Simulation summary

Crystal & Space group & experimental value & Theory & Remark & Result \\
\hline
MnCaPH & P4/nmm & - & r2SCAN+rVV10 & - & largest atomic moment 3.54 μB; magnetisation 0.00 T; lead of parallel spins over the best other order -447 meV per magnetic atom \\
cubic cobalt diselenide & - & - & r²SCAN & - & largest atomic moment 1.11 μB; magnetisation 0.23 T; size of the spin polarisation at Fermi level 99 %; lead of parallel spins over the best other order 54 meV per magnetic atom \\
TiFe$_3$NaO$_7$ & C2 & - & r2SCAN+U & - & largest atomic moment 3.95 μB; magnetisation 0.00 T; lead of parallel spins over the best other order -243 meV per magnetic atom \\
NiIn2S4 & Imma & - & r²SCAN & - & largest atomic moment 1.43 μB; magnetisation 0.00 T; lead of parallel spins over the best other order -34 meV per magnetic atom \\
MnNbO4 & I41md & - & r2SCAN+U & - & largest atomic moment 3.39 μB; magnetisation 0.69 T \\
MoF$_3$ (molybdenum trifluoride) & Pm$\bar{3}$m & MoF3 (rhombohedral VF3 type, R-3c): ordered moment = 3 μB (for Mo, approximate, neutron diffraction) & GGA-PBE & - & largest atomic moment 1.59 μB; magnetisation 0.00 T; lead of parallel spins over the best other order -237.1 meV per magnetic atom \\
MnAgF₅ & C2/c & - & r2SCAN+U & - & largest atomic moment 2.93 μB; magnetisation 0.35 T; size of the spin polarisation at Fermi level 100 %; lead of parallel spins over the best other order 27 meV per magnetic atom \\
Ru$_3$U$_2$Si & R$\bar{3}$m & - & GGA-PBE & - & largest atomic moment 0.66 μB; magnetisation 0.15 T; size of the spin polarisation at Fermi level 70 %; lead of parallel spins over the best other order 6 meV per magnetic atom \\
Lu2YFe3Al3 & Imma & - & r²SCAN & the magnetic order is undecided & largest atomic moment 2.59 μB; magnetisation 0.43 T; size of the spin polarisation at Fermi level 18 %; lead of parallel spins over the best other order 3 meV per magnetic atom \\
Mn$_2$RbSbO & I4mm & - & r²SCAN & - & largest atomic moment 3.65 μB; magnetisation 0.00 T; size of the spin polarisation at Fermi level 0.0 %; lead of parallel spins over the best other order -336.3 meV per magnetic atom \\
InEu$_4$LiN$_2$ & P$\bar{6}$m2 & - & r²SCAN & - & largest atomic moment 6.61 μB; magnetisation 1.70 T; size of the spin polarisation at Fermi level 78 %; lead of parallel spins over the best other order 11 meV per magnetic atom \\
OsAl$_2$Na$_5$O$_8$ & C2/m & - & r²SCAN & - & largest atomic moment 1.38 μB; magnetisation 0.00 T; lead of parallel spins over the best other order -8.7 meV per magnetic atom \\
alpha-manganese orthogermanate & - & - & r²SCAN & - & largest atomic moment 4.21 μB; magnetisation 0.00 T; lead of parallel spins over the best other order -36.9 meV per magnetic atom \\
TaFeNi$_2$O$_6$ & R3 & - & r2SCAN+rVV10 & - & largest atomic moment 3.81 μB; magnetisation 0.00 T; lead of parallel spins over the best other order -52 meV per magnetic atom \\
VCrLa$_2$O$_6$ & C2/m & - & r2SCAN+U & the magnetic order is undecided & largest atomic moment 2.36 μB; magnetisation 0.10 T; lead of parallel spins over the best other order -30 meV per magnetic atom \\
SnFeCsF$_6$ & F$\bar{4}$3m & - & r2SCAN+U & - & largest atomic moment 4.08 μB; magnetisation 0.00 T; lead of parallel spins over the best other order -13 meV per magnetic atom \\
Pb$_{13}$Au$_6$Co$_8$Th$_{13}$ & R3 & - & r²SCAN & the magnetic order is undecided & largest atomic moment 1.93 μB; magnetisation 0.00 T; lead of parallel spins over the best other order -1 meV per magnetic atom \\
Li2NiMnO4 & Imma & - & r2SCAN+U & - & largest atomic moment 2.63 μB; magnetisation 0.17 T; lead of parallel spins over the best other order -31 meV per magnetic atom \\
MnS (manganese monosulfide) & P3m1 & MnS (α, Fm-3m): ordered moment = 5 μB (for Mn, low temperature, neutron diffraction) & r²SCAN & - & largest atomic moment 4.14 μB; magnetisation 0.00 T; lead of parallel spins over the best other order -184 meV per magnetic atom \\
ZnNi(CN)2 & R3m & - & r²SCAN & the magnetic order is undecided & largest atomic moment 0.77 μB; magnetisation 0.17 T; size of the spin polarisation at Fermi level 17 %; lead of parallel spins over the best other order 0.0 meV per magnetic atom \\
Ga$_4$Au$_3$IrGd$_2$ & P4mm & - & r²SCAN & - & largest atomic moment 7.16 μB; magnetisation 0.00 T; size of the spin polarisation at Fermi level 0.0 %; lead of parallel spins over the best other order -8 meV per magnetic atom \\
SrTcO3 & Pnma & ordered moment = 1.9 μB (perovskite, powder, for Tc, earlier experiment) & r²SCAN & - & largest atomic moment 1.50 μB; magnetisation 0.00 T; lead of parallel spins over the best other order -349 meV per magnetic atom \\
LuGd$_2$Si$_2$H$_4$ & Cmmm & - & r²SCAN & - & largest atomic moment 6.93 μB; magnetisation 0.00 T; size of the spin polarisation at Fermi level 0.0 %; lead of parallel spins over the best other order -12 meV per magnetic atom \\
cubic perovskite rubidium manganese trichloride & - & RbMnCl3 (phase not stated): ordered moment = 3.9 μB (for Mn, 4.2 K, from (100)+(003)+(101) magnetic lines, neutron diffraction) & r²SCAN & - & largest atomic moment 4.39 μB; magnetisation 0.00 T; lead of parallel spins over the best other order -69 meV per magnetic atom \\
PtMnO$_3$ & R$\bar{3}$ & - & r2SCAN+U & - & largest atomic moment 4.09 μB; magnetisation 0.00 T; lead of parallel spins over the best other order -20 meV per magnetic atom \\
Cs$_3$CoO$_6$ & C2/m & - & r2SCAN+U & - & largest atomic moment 2.84 μB; magnetisation 0.00 T; lead of parallel spins over the best other order -175 meV per magnetic atom \\
Be$_3$Fe & P6$_3$/mmc & - & r²SCAN & - & largest atomic moment 1.92 μB; magnetisation 0.61 T; size of the spin polarisation at Fermi level 39 %; lead of parallel spins over the best other order 39.7 meV per magnetic atom \\
U$_2$Ge & Pnma & - & r²SCAN & - & largest atomic moment 1.72 μB; magnetisation 0.00 T; size of the spin polarisation at Fermi level 0.0 %; lead of parallel spins over the best other order -34 meV per magnetic atom \\
EuTiO$_3$ (europium titanium oxide) & Imma & EuTiO3 (I4/mcm): saturation moment per atom = 1.386 μB (powder, in a saturating field, 1.3 K, saturation magnetisation above 1.4 T) & r²SCAN & - & largest atomic moment 6.56 μB; magnetisation 0.00 T; size of the spin polarisation at Fermi level 0.0 %; lead of parallel spins over the best other order -5 meV per magnetic atom \\
CrTlS$_2$ & R$\bar{3}$m & CrTlS2 (phase not stated): saturation moment per atom = 0.497 μB (powder, 3 K) & HSE & - & largest atomic moment 2.90 μB; magnetisation 0.42 T; lead of parallel spins over the best other order 0.0 meV per magnetic atom \\
V$_2$AlS$_4$ & I4$_1$/amd & - & r²SCAN & - & largest atomic moment 1.96 μB; magnetisation 0.00 T; lead of parallel spins over the best other order -77.2 meV per magnetic atom \\
Fe2ZrAl & Fm-3m & - & GGA-PBE & - & largest atomic moment 0.53 μB; magnetisation 0.19 T; size of the spin polarisation at Fermi level 81 %; lead of parallel spins over the best other order 15 meV per magnetic atom \\